First-principles data

SiGe (P-6m2)
functional: HSE06
calculated E_gap: 0.98 eV
measured: Si0.5Ge0.5 (alloy, amorphous): optical gap = 1.43 eV (film, hydrogenated a-Si,Ge:H, about 50 at.% Ge, magnetron sputtered, Tauc plot)

As1 Bi1 Ga4 P1 Sb1 (Cm), superlattice period 2 + 2
functional: r2SCAN
calculated E_gap: 0.00 eV

Ag1 Al1 Te2 (P3m1)
functional: HSE06
calculated E_gap: 0.00 eV
measured: Ag1 Al1 Te2 (chalcopyrite, I-42d): band gap = 2.35 eV

Al1 As1 Ga1 P1 (P3m1), superlattice period 3 + 3
functional: GW (G0W0 from PBE)
calculated E_gap: 1.85 eV

Ge1 S4 Zn2 (I-42m)
functional: PW91
calculated E_gap: 2.48 eV

LiLaCdSb2 (Pmmm)
functional: BLYP
calculated E_gap: 0.00 eV

TiWCo4 (F-43m)
functional: PBE
calculated E_gap: 0.00 eV

Ba1 O6 Sr1 Ti2 (Fm-3m), superlattice period 1 + 1
functional: GW (G0W0 from PBE)
calculated E_gap: 3.16 eV
measured: Ba0.5Sr0.5TiO3 (alloy, Pm-3m): optical gap = 3.05 eV (film, spin-coated at 5500 rpm on Si, annealed at 850 C, Tauc plot from reflectance)

Mo1 S2, two-dimensional (2D) nanosheet, bilayer, parallel stacking, S above a hollow site
functional: LDA
calculated E_gap: 1.14 eV

WS2, sheet, two layers, parallel, S over S
functional: PBE+D3(BJ)
calculated E_gap: 1.65 eV

GaS, sheet
functional: HSE06+D3(BJ)
calculated E_gap: 3.36 eV

Ge1 Hf1 O8 Si1 Sn1 (I-4), superlattice period 1 + 1
functional: GW (G0W0 from PBE)
calculated E_gap: 4.49 eV

Cd1 Te2 Zn1 (P3m1)
functional: MS2
calculated E_gap: 1.03 eV

SnSSe, sheet, two layers, parallel, S over Se
functional: PBE
calculated E_gap: 0.59 eV

wurtzite GaN
functional: PW91
calculated E_gap: 1.73 eV
measured: band gap = 3.5 eV (hexagonal, 0 K)

Sb2 Te3, two-dimensional (2D) nanosheet, bilayer, 180° twist, Te on top of Te
functional: HSE06
calculated E_gap: 0.86 eV

Ge1 Se1, two-dimensional (2D) nanosheet
functional: HSE06@PBE
calculated E_gap: 2.99 eV

Al1 In1 P1 Sb1 (Pmm2)
functional: PBEsol
calculated E_gap: 0.27 eV

Nb1 O4 V1 (Cmmm), superlattice period 1 + 1
functional: SCAN
calculated E_gap: 0.00 eV

Nb1 Ta1 W4 (Cmmm), superlattice period 1 + 1
functional: PBEsol
calculated E_gap: 0.00 eV

Na2Sb2S3Te (Cm)
functional: HSE06
calculated E_gap: 1.43 eV

YNbO4 (P2/c)
functional: RPBE
calculated E_gap: 3.38 eV
measured: YNbO4 (C2/c): optical gap = 4.4 eV (luminescence excitation spectrum)

α-NiS (P63/mmc)
functional: r2SCAN+rVV10
calculated E_gap: 0.00 eV
measured: band gap = 0.15 eV (hexagonal NiAs-type, low-temperature phase, single crystal, optical reflectivity)

rock-salt SrSe
functional: GW (G0W0 from PBE)
calculated E_gap: 3.62 eV
measured: band gap = 3.81 eV (NaCl type, single crystal, 2 K, indirect, X conduction band to Gamma valence band)

Cs2Ca2Br3Cl3 (P-6m2), 1 + 1 superlattice
functional: PBE0@PBE
calculated E_gap: 6.46 eV

Bi2 Se3, two-dimensional (2D) nanosheet, 2L, θ = 0°, Se aligned over a deeper Se atom
functional: PBE+D3(BJ)
calculated E_gap: 0.49 eV

C1 Si1 (P-6m2)
functional: LDA
calculated E_gap: 1.56 eV
measured: C1 Si1 (6H, P63mc): band gap = 3.02 eV (298 K)

Cl2 Li2 N2 Nb1 Ta1 (P3m1), superlattice period 2 + 2
functional: PW91
calculated E_gap: 0.00 eV

Bi2 Se1 Te2, two-dimensional (2D) nanosheet, two monolayers in the same orientation, tellurium above selenium
functional: MS2
calculated E_gap: 0.58 eV

Co2 Ge1 Ni1 Pd1 Si3 (Pm), superlattice period 2 + 2
functional: PBE
calculated E_gap: 0.00 eV

AlSbO3 (Pm-3m)
functional: r2SCAN0+D4
calculated E_gap: 2.88 eV

Hf1 O8 Si1 Sn1 Zr1 (I-4m2), superlattice period 1 + 1
functional: HSE06@PBE
calculated E_gap: 5.38 eV